Calculated properties

r2SCAN+rVV10 gives tetragonal RaMn$_{2}$As$_{2}$ (I4/mmm, tetragonal) a cell volume per atom of 24 Å³ per atom.
DFT (r2SCAN) predicts that rhombohedral YFeCoH$_{6}$ (R3m, rhombohedral) has a magnetic moment per atom of 0.0 Bohr magnetons per atom.
DD-r2SCANH predicts that monoclinic Si$_{3}$O$_{5}$(OH)$_{2}$ (C2, monoclinic) has a calculated E$_{g}$ of 10.6 eV.
r2SCAN+U predicts that tetragonal K$_{2}$NiCoF$_{6}$ (P4/mmm, tetragonal) has a magnetic moment per atom of 0.0 Bohr magnetons per atom.
DFT (r2SCAN) predicts that WC-type RuB has an E$_{f}$ of -0.4 eV per atom.
DFT-PBE predicts that orthorhombic Ta$_{2}$Ge (Pnma, orthorhombic) has an E$_{f}$ of -0.3 eV per atom.
r2SCAN+rVV10 predicts that NaPd4P2 (P4/nmm) has an E$_{f}$ of -0.5 eV per atom.
DFT (r2SCAN) predicts that orthorhombic EuBrF (Pnma, orthorhombic) (remark: the magnetic order is undecided) has a magnetic moment per atom of 2.3 Bohr magnetons per atom.
r2SCAN+U+rVV10 gives Fr2MnF5 (C2) a calculated E$_{g}$ of 2.1 eV.
r2SCAN+rVV10 gives rhombohedral RbMnH$_{3}$ (R$\bar{3}$m, rhombohedral) a cell volume per atom of 14 Å³ per atom.
r2SCAN+U predicts that tetragonal KCrCl$_{2}$ (I4/mcm, tetragonal) has a mass density of 2.77 g/cm3.
PET-OMat, harmonic (on a structure that the potential relaxed and DFT didn't) gives tetragonal Ba$_{2}$CrNpO$_{6}$ (P4/mmm, tetragonal) a minimum optical mode frequency at Γ from a machine-learning force field (MLFF, imaginary modes negative) of 84 1/cm, an ω$_{max}$(Γ) (MLIP, no LO-TO splitting) of 615 1/cm, a minimum phonon frequency over cell-doubling q-points with a machine-learned interatomic potential (negative values denote imaginary frequencies) of -112 1/cm, a wavenumber of the largest imaginary mode from a machine-learned force field (written as negative, 0 if absent) of -112 1/cm and a maximum phonon frequency (machine-learning potential) of 625 1/cm.
DFT (r2SCAN) gives cubic ZrPtBe$_{2}$ (Fm$\bar{3}$m, cubic) an E$_{f}$ of -0.6 eV per atom.
Experiment gives Na2ZnAlF7 (Imma) a volume of 11.93 Å³/atom (diffraction). DFT (r2SCAN) predicts that weberite-type Na$_{2}$ZnAlF$_{7}$ has a cell volume per atom of 12 Å³ per atom.
r2SCAN+rVV10 gives MnTe (P21/m) a magnetic moment per atom of 0.0 Bohr magnetons per atom.
r2SCAN+rVV10 predicts that tetragonal Li$_{2}$Mn$_{3}$Zn$_{2}$As$_{4}$ (I$\bar{4}$2m, tetragonal) has a magnetic moment per atom of 0.0 Bohr magnetons per atom.
Measurements on InSI (tetragonal) find a density of 4.11 g/cm³ (experimental density, not X-ray). rev-vdW-DF2 predicts that trigonal InSI (P3m1, trigonal) has a mass density of 4.70 g/cm3 and an energy relative to competing phases of 61 meV per atom.
r2SCAN+rVV10 gives rhombohedral Ba$_{2}$PBr (R$\bar{3}$m, rhombohedral) a calculated E$_{g}$ of 1.4 eV.
DFT (r2SCAN) gives hexagonal GdPtAs (P6$_{3}$mc, hexagonal) an E$_{f}$ of -1.3 eV per atom.
DFT (r2SCAN) predicts that tetragonal Ti$_{3}$Fe$_{3}$C (P4/mmm, tetragonal) has a site magnetic moment (max.) of 2.00 μ_B, a magnetisation μ$_{0M}$ of 0.41 T and a magnitude of the spin polarisation of the Fermi-level density of states of 26 %.
DFT-PBE gives tetragonal Ni$_{6}$AlSe$_{2}$ (I$\bar{4}$m2, tetragonal) an E$_{f}$ of -0.2 eV per atom.
PBEsol+DMFT at 600 K with a fixed double counting gives Co8H (Fm-3m) (double counting: fixed, kelvin: 600) a magnetic-ion share of the DMFT DOS at the gap edge where that share is smaller (0 if gapless or if a wide band sets the gap) of 0.0 %.
DFT-PBE predicts that Sc5Ni2Te2 (Cmcm) has a magnetic moment per atom of 0.0 Bohr magnetons per atom.
PBE+U gives rhombohedral Sr2CrRuO6 (R-3, #148) a mass density of 5.83 g/cm3.
DFT (r2SCAN) gives orthorhombic CsCuCrSe$_{3}$ (Cmcm, orthorhombic) a mass density of 5.30 g/cm3, an energy relative to competing phases of 44 meV per atom, an E$_{coh}$ of 3.41 eV per atom and a N(E$_{F}$) of 0.59 per eV per atom.
optB86b-vdW gives SnF2 (I4mm) a magnetic moment per atom of 0.0 Bohr magnetons per atom.
In the lab, MnGe (P213) shows a band gap of 0 eV (a metal, no gap). PBEsol+DMFT at 600 K with a fixed double counting, paramagnetic predicts that hexagonal MnGe (P6$_{3}$/mmc, hexagonal) (double counting: fixed, kelvin: 600) has a DMFT bandgap E$_{g}$ in the PM phase of 0.0 eV, a max. long-lived local moment m$_{z}$ (DMFT, PM phase) of 2.9 μ_B and a maximum DMFT instantaneous local moment √⟨m_z²⟩ of 3.16 μ_B.
DFT (r2SCAN) predicts that LaCrN2 (Fdd2) has a cell volume per atom of 14 Å³ per atom.
HSE06 with spin-orbit coupling predicts that matlockite-type PbIF has a calculated E$_{g}$ of 2.2 eV.
DFT (r2SCAN) predicts that orthorhombic KAuSe$_{2}$ (Immm, orthorhombic) has a calculated E$_{g}$ of 0.2 eV.
HSEsol gives tetragonal K$_{4}$InBr$_{5}$ (I4/m, tetragonal) a magnetic moment per atom of 0.0 Bohr magnetons per atom.
DD-RSH-CAM with spin-orbit coupling predicts that Cs4ICl3 (P4/mmm) has a calculated E$_{g}$ of 6.1 eV.